Calculated properties

rVV10 run on Sn2ZrTiO6 (space group Pmm2) finished: calculated smallest direct gap = 1.679 eV
HSE06@PBE run on Ga2Al2GeO8 (space group C2/m), -0.5% uniaxial strain along [010] finished: calculated smallest direct gap = 4.946 eV
DFT-PBEsol run on B1 PbSe, uniaxial strain ∥ [110]: -1.6% (remark: doubtful: the gap is so narrow that the bands may be crossed or inverted) finished: calculated smallest direct gap = 0.146 eV; vs measured: unstrained PbSe (rocksalt, Fm-3m): smallest direct gap = 0.29 eV (300 K)
DFT-PBEsol run on monoclinic AlTaO4 (space group C2/m, no. 12), sheared by +3% between the [010] and [001] axes finished: calculated smallest direct gap = 4.278 eV
PBE0@PBE run on K2NaGaAs2 (space group Ibam), -3% biaxial strain in the (001) plane finished: calculated smallest direct gap = 2.452 eV
WC run on TaO2F (space group P42/mmc), at 6 GPa finished: calculated smallest direct gap = 2.521 eV; vs measured: TaO2F (perovskite-type with empty A site, Pm-3m) at ambient pressure: band gap = 4.1 eV (powder, diffuse reflectance)
PBE0@PBE run on InGa3Al2N6 (space group P3m1) finished: calculated smallest direct gap = 2.840 eV
HSE06@PBE run on xenotime YPO4 (space group I4_1/amd, no. 141), sheared by +6.75% between the [100] and [001] axes finished: calculated smallest direct gap = 7.989 eV; vs measured: unstrained YPO4 (I41/amd): band gap = 8.1 eV
DFT-PBEsol run on rock-salt SrSe, (001)-plane biaxial strain: +2% finished: calculated smallest direct gap = 2.673 eV; vs measured: unstrained SrSe (NaCl structure, Fm-3m): smallest direct gap = 4.47 eV (2 K, at X)
DFT-PBE run on monoclinic Sn2GeSiO8 (space group P2/m, no. 10), (001) biaxial strain, ε∥ = -3%, ε⊥ = 0 finished: calculated smallest direct gap = 2.419 eV
HSE06+D3(BJ) run on monoclinic Cu2InGaO4 (space group P2/m, no. 10) finished: calculated smallest direct gap = 2.084 eV
PBE+D3 run on Ca2AsCl (space group P3m1) finished: calculated smallest direct gap = 2.002 eV